Compound; Space group; System; Theory; Remark; Result; lab value
orthorhombic C4CoSc3; Immm; -3% [100] uniaxial strain; DFT-PBEsol; -; computed band gap 0.00 eV; unstrained C4CoSc3 (Immm): band gap = 0 eV (a metal, no gap)
MgZnSe2; P4/mmm; +2.25% shear strain between [110] and [001]; PET-OMAD-S (machine-learned potential); -; "energy relative to the unstrained cell 1.115 meV/atom; shear stress 0.811 GPa"; -
trigonal Al3Cu2; P-3m1; under biaxial strain of -1.6% in the (0001) plane; DFT-PBEsol; -; volume 14.2 Å³ per atom; -
monoclinic AlGaIn2N4; Pm; -1% [010] uniaxial strain; GLLB-SC; -; computed smallest direct gap 1.527 eV; -
tetragonal Mg2PdZn; P4/mmm; -2% [110] uniaxial strain; PET-OMat-S (machine-learned potential); without LO-TO splitting; highest zone-center phonon 266 cm⁻¹; -
cubic Mn2O4Si; Fd-3m; -; rigid-ion Morse (force field); "not the ground state; without LO-TO splitting"; highest zone-center phonon 858 cm⁻¹; -
trigonal AlBN3Y; P3m1; -; GW (G0W0 from PBE); -; computed band gap 2.31 eV; -
orthorhombic Fe3Ni8Pt; Pmmm; -; DFT-PBEsol; -; magnetic moment 1.14 μB per atom; -
tetragonal HfO4Zr; I4_1/a; -; DFT-PBEsol; -; "lowest optical phonon at the zone centre (negative if imaginary) 85.74 cm⁻¹; mean electronic relative permittivity 5.365; long-wavelength refractive index (mean over directions) 2.316; birefringence (extraordinary less ordinary index) -0.116"; -
wurtzite AsGa; -; -; DFT-r2SCAN; -; elastic Debye temperature 346.1 K; AsGa (cubic, F-43m): Debye temperature = 344 K
Al; Fm-3m; +2% biaxial strain in the (001) plane, other dimensions held; DFT-PBE; doubtful; energy relative to the unstrained cell 8.149 meV/atom; -
Al4P3N; P-43m; -; DFT-PBE; -; computed band gap 0.59 eV; -
ClOV; -; freestanding sheet; DFT-PBEsol; -; magnetic moment 0.67 μB per atom; -
cubic Cr2MgTe4; Fd-3m; at p = 5 GPa; DFT-HSE06; -; magnetic moment 0.86 μB per atom; -
monoclinic Cu3PS4; P2_1; -; DFT-PBEsol; -; "density of states within about 0.4 eV of the Fermi level 0.464 states/eV per atom; energy relative to the Pmn21 order 122.3 meV/atom"; -
Nb2O5; P21/m; -; PBE0+D3(BJ)-ATM; -; computed smallest direct gap 5.103 eV; Nb2O5 (orthorhombic, Pbam): band gap = 3.5 eV
cubic perovskite O3SrTi; -; -; optB88-vdW; -; volume 12.1 Å³ per atom; volume = 11.91 Å³/atom (diffraction)
Mg4SnGeSi2N8; P1; +1.5% uniaxial strain along [100]; DFT-PBE; -; "longest distance from Sn to its first shell of neighbours 2.087 Å; mean transverse strain -0.324 %"; -
tetragonal CHfNTi; P4/mmm; under biaxial strain of -1.6% in the (100) plane; SevenNet-l3i5 (machine-learned potential); -; volume 11.0 Å³ per atom; -
vacancy-ordered double perovskite Cs2SnCl6; Fm-3m; +2.4% uniaxial strain along [001], other dimensions held; HSE06@PBE; -; computed smallest direct gap 3.981 eV; unstrained Cs2SnCl6 (cubic vacancy-ordered perovskite, Fm-3m): optical gap = 4.4 eV (powder, optical absorption)
W3MoO12; I4mm; -; SevenNet-l3i5 (machine-learned potential); -; volume 14.5 Å³ per atom; -
Al4SSe2Te; -; freestanding sheet; PBEsol+D3; doubtful; ionization energy 5.30 eV; -
tetragonal C2MoV; P4/mmm; -; DFT-PBEsol; -; "density of states within about 0.2 eV of the Fermi level 0.539 states/eV per atom; mean Fermi velocity 5.620 10⁵ m/s; shear modulus (Hill average) 208.9 GPa; Young's modulus (Hill average) 521.6 GPa; elastic constant C11 614.2 GPa; elastic constant C12 263.5 GPa"; -
hexagonal CrSe; P6_3mc; -; DFT (LDA); -; magnetic moment 2.00 μB per atom; -
tetragonal CoP2Zr; P4/nmm; +2% [001] uniaxial strain; MACE-MPA-0 (machine-learned potential); -; "energy relative to the unstrained cell 2.578 meV/atom; uniaxial stress, positive in tension 3.024 GPa"; -
hexagonal Al3C4HfTa; P-6m2; -0.8% [1-100] uniaxial strain; DFT-PBEsol; -; "density of states within about 0.4 eV of the Fermi level 0.134 states/eV per atom; energy relative to the unstrained cell 0.763 meV/atom; uniaxial stress, positive in tension -2.769 GPa"; -
CuSbPCl; P3m1; -; optB88-vdW; -; formation energy -0.31 eV per atom; -
BN; -; freestanding sheet, +2.4% in-plane biaxial strain; Tersoff (force field); -; "energy relative to the unstrained cell 33.02 meV/atom; mean in-plane stress, positive in tension 7.705 N/m"; -
orthorhombic As2Ga4PSb; Pmm2; -; DFT-PBEsol; -; "lattice constant a 4.046 Å; lattice constant b 4.047 Å; lattice constant c 11.41 Å; density 5.167 g/cm³; mean distance to the nearest neighbour 2.454 Å"; -
cubic IrNiSi; F-43m; -; DFT (LDA); -; formation energy -0.01 eV per atom; -
tetragonal CoMnNi6; P4/mmm; -3% [001] uniaxial strain; MEAM (force field); -; volume 11.1 Å³ per atom; -
hexagonal HfN; P6_3/mmc; +1.6% [0001] uniaxial strain; DFT-PBE; -; volume 11.8 Å³ per atom; unstrained HfN (Fm-3m): volume = 11.53 Å³/atom (diffraction)